| Formula | Space group | Case | Theory | Remark | V/N [Å3/atom] | measured |
|---|---|---|---|---|---|---|
| trigonal Cd3 S2 Se1 | P3m1, No. 156 | - | r2SCAN meta-GGA | - | 26.5 | - |
| rhombohedral C2 N3 V5 | R-3m, No. 166 | - | DFT (PBE) | - | 8.8 | - |
| orthorhombic Nb1 O6 Pb2 Sn1 | Pmm2, No. 25 | - | DFT (PBE) | - | 16.4 | - |
| monoclinic ordered Ga0.25In0.75N | Cm, No. 8 | - | DFT (PBE) | - | 15.0 | - |
| trigonal Al1 N2 Y1 | P3m1, No. 156 | - | PET-OMat-S+D3(BJ) (machine-learned potential) | - | 14.1 | - |
| CuNi2O4 | Fd-3m | - | MACE-MPA-0 (machine-learned potential) | - | 10.1 | - |
| trigonal Mn1 P2 Ti1 | P-3m1, No. 164 | - | PET-OMat-S (machine-learned potential) | - | 14.5 | - |
| tetragonal yttrium oxyselenide (Y2O2Se) | I4/mmm, No. 139 | - | r2SCAN meta-GGA | - | 17.6 | - |
| tetragonal Hf1 O2 Pb1 S1 | P4/mmm, No. 123 | under 15 GPa pressure | rev-vdW-DF2 | - | 15.7 | - |
| lead-tin yellow type I (Pb2SnO4) | P42/mbc, No. 135 | +1.2% (100) biaxial strain | CHGNet 0.3.0 (machine-learned potential) | - | 18.6 | - |
| trigonal ordered Cd0.5Zn0.5Se0.5Te0.5 | P3m1, No. 156 | - | DFT (PBE) | - | 29.3 | - |
| tetragonal Au1 Co1 Mo1 Ti1 | P4mm, No. 99 | +0.8% (001) biaxial strain | DFT (PBE) | - | 15.1 | - |
| orthorhombic As3 Eu3 Tl1 | Pnma, No. 62 | - | PBE+U | - | 29.7 | - |
| monoclinic ordered Sn0.5Ge0.5O2 | P2/c, No. 13 | -2% (001) biaxial strain | rigid-ion Morse (force field) | - | 10.3 | - |
| monoclinic ordered YScAl0.5In0.5As3 | P2/m, No. 10 | - | r2SCAN meta-GGA | - | 22.2 | - |
| hexagonal vanadium disilicide | - | - | rSCAN | - | 12.6 | volume 12.82 Å³/atom (diffraction) |
| SnGe3O8 | P3m1 | - | DFT (PBE) | - | 23.2 | - |
| trigonal As5 Ga1 In5 P1 | P3m1, No. 156 | - | r2SCAN meta-GGA | - | 27.1 | - |
| orthorhombic Cr2 P4 Si1 | Pnma, No. 62 | - | DFT (PBE) | - | 13.3 | - |
| monoclinic ordered In0.4Ga0.2Al0.4As | Cm, No. 8 | - | PET-OMAD-S (machine-learned potential) | - | 24.9 | - |
| Ca2ZrTaO6 | P4/mmm | - | AM05 | - | 13.2 | - |
| cubic ordered SrZr0.5Ti0.5O3 | Fm-3m, No. 225 | - | LAK | - | 13.3 | - |
| orthorhombic ordered Zr0.5Ti0.5O2 | Pmma, No. 51 | +1.5% [010] uniaxial strain | rigid-ion Morse (force field) | - | 13.1 | - |
| MgZn3S4 | Pm-3m | - | SevenNet-0 (machine-learned potential) | - | 17.0 | - |
| CaAuGe | P-62m | - | r2SCAN meta-GGA | - | 20.9 | CaAuGe (Pnma): volume 20.76 Å³/atom (diffraction) |
| trigonal B5 Ga1 N4 P2 | P3m1, No. 156 | - | DFT-LDA | - | 10.4 | - |
| hexagonal Mo1 S1 Se1 | P-6m2, No. 187 | +1% (0001) biaxial strain | PBE+D3(BJ) | - | 18.7 | - |
| trigonal ordered In0.5Al0.5Sb | P3m1, No. 156 | - | DFT (PBE) | - | 33.4 | - |
| cubic Co1 Nb1 Sn1 | F-43m, No. 216 | +1.5% (001) biaxial strain | DFT (PBE) | - | 18.1 | unstrained Co1 Nb1 Sn1 (F-43m): volume 17.57 Å³/atom (diffraction) |
| tetragonal hafnium diselenide (HfSe2) | P42/mnm, No. 136 | - | DFT (PBEsol) | - | 25.3 | - |
| orthorhombic N5 Sb3 | Imm2, No. 44 | - | DFT-LDA | doubtful: it relaxed to a cell whose proportions differ from the given one's by over 8% | 12.8 | - |
| MgSnN2 | P3m1 | - | PW91 | - | 14.8 | - |